Computed values

Compound	Symmetry	Case	Method	Remark	Result	expt.
rhombohedral ordered Cd0.4Zn0.6S0.4Se0.6	R3m, No. 160	-1% equibiaxial strain in (11-20)	DFT-r2SCAN	-	energy relative to the unstrained cell 1.611 meV/atom; mean in-plane stress, positive in tension -1.091 GPa	-
orthorhombic Ca-Au-Li compound CaAuLi	Imm2, No. 44	-	DFT-PBEsol	-	volume 21.3 Å³ per atom	-
ZrNb2W3	P4/mmm	-	DFT-PBEsol	-	bulk modulus 215 GPa	-
rhombohedral ordered In0.4Al0.6P0.6As0.4	R3m, No. 160	-	DFT-PBEsol	-	transverse speed of sound in a polycrystal 3.047 km/s; elastic Debye temperature 354.0 K	-
orthorhombic Sc-Co-Pt-Ag compound ScCoPtAg	Pmmm, No. 47	-	DFT (LDA)	doubtful: it includes the strain energy of another functional's geometry	energy of mixing from ScPt2Ag and ScCo2Ag in the P4/mmm structure 3.407 meV/atom	-
MnCoRhSn	Pmmm	-	WC	-	net moment 1.20 μB per atom	MnCoRhSn (F-43m): saturation moment per atom 1.208 μB (5 K, SQUID magnetometry)
trigonal SrNiSeO6	P312, No. 149	under an applied pressure of 6 GPa	PET-MAD-S 1.6 (machine-learned potential)	-	volume 11.8 Å³ per atom	-
monoclinic Cu2CdSiS2Te2	C2, No. 5	uniaxially strained by +2% along [001]	DFT-PBEsol	-	energy relative to the unstrained cell 1.373 meV/atom; uniaxial stress, positive in tension 0.990 GPa	-